MnSe (space group R-3m) by MACE-MPA-0 (machine-learned potential) → volume 20 A^3/atom; vs measured: MnSe (P63mc): volume 24.70 Å³/atom (diffraction)
D019 Ni₃Sn, uniaxially strained by -2% along [0001] by MACE-MPA-0 (machine-learned potential) → volume 13 A^3/atom; vs measured: unstrained Ni3Sn (P63/mmc): volume 12.89 Å³/atom (diffraction)
ScPt5Pb2 (space group I4/mmm) by r2SCAN → volume 21 A^3/atom
Ge (space group C2/m) by LDA → volume 23 A^3/atom; vs measured: Ge (Fd-3m): volume 22.64 Å³/atom (298 K, diffraction)
MnGeF4 (space group C2/c) by PBEsol → volume 13 A^3/atom
Hg₃Zn₃Se₄Te₂ (space group Cm), +1.6% equibiaxial strain in (100) by Stillinger-Weber (force field) → volume 28 A^3/atom
C7H5Br2NO2 (space group P-1), at 3 GPa by rVV10 → volume 11 A^3/atom; vs measured: C7H5Br2NO2 (P-1) at ambient pressure: volume 12.35 Å³/atom (293 K, diffraction)
FeCoSi (space group Pnma), pressure: 5 GPa by CHGNet 0.3.0 (machine-learned potential) → volume 10 A^3/atom
Na₂InGaS₄ (space group Amm2) by r2SCAN → volume 25 A^3/atom
PbS₃ (space group P2₁/m), pressure: 1.5 GPa by r2SCAN+rVV10 → volume 24 A^3/atom
Ce2CuRuSi2 (space group P-4m2), -0.75% biaxial strain in the (001) plane by SevenNet-l3i5 (machine-learned potential) → volume 19 A^3/atom
HfZrS₂Se₂ (space group P2/m) by LDA → volume 22 A^3/atom
Nb3MoRu2 (space group P4/mmm), -1.5% uniaxial strain along [001] by MS0 → volume 16 A^3/atom
Ba2RhPdSn4 (space group Amm2) by PET-OMat-S (machine-learned potential) → volume 28 A^3/atom
Na₂RbAsF₆ (space group Fm3̄m) by MS-PBEl → volume 21 A^3/atom
high-temperature BaSiO₃, -1.2% equibiaxial strain in (100) by CHGNet 0.3.0 (machine-learned potential) → volume 17 A^3/atom
C₃₄H₄₂N₆NiS₄ (space group P1̄), pressure: 3 GPa by rVV10 (remark: doubtful: the cell isn't fully relaxed) → volume 9 A^3/atom; vs measured: C34H42N6NiS4 (P-1) at ambient pressure: volume 10.96 Å³/atom (296 K, diffraction)
RuNi₈ (space group I4/mmm) by MACE-MPA-0 (machine-learned potential) → volume 11 A^3/atom
SrBaHf2O6 (space group P4/mmm) by MS2 → volume 14 A^3/atom
MgSnZn₄O₆ (space group P3) by PBEsol → volume 13 A^3/atom
UMn₂ (space group Imma) by PBEsol → volume 14 A^3/atom; vs measured: volume 15.13 Å³/atom (diffraction)
TiCdMg₂ (space group P4/mmm) by PET-MAD-S 1.6 (machine-learned potential) → volume 20 A^3/atom
LaAu₂ZnSb (space group P4/nmm) by r2SCAN → volume 23 A^3/atom
Cu₂SiTe₃ (space group Cm), ordered variant in Cm by PET-MAD-S 1.6 (machine-learned potential) → volume 26 A^3/atom